Benchmark for BeSO4·4H2O (I-4c2)

Density: experiment: 1.71 g/cm³ (tetragonal, 298 K); 1.713 g/cm³ (tetragonal); 1.711 g/cm³ (tetragonal H4_3) | calculated: r2SCAN+rVV10 1.76 g/cm³
Volume: experiment: 9.55 Å³/atom (diffraction); 9.51 Å³/atom (diffraction) | calculated: r2SCAN+rVV10 9.3 Å³/atom
Formation energy: experiment: -2423.8 kJ/mol for BeSO4(H2O)4, or -1.3956 eV/atom (formation enthalpy, 298 K) | calculated: r2SCAN+rVV10 -1.404 eV/atom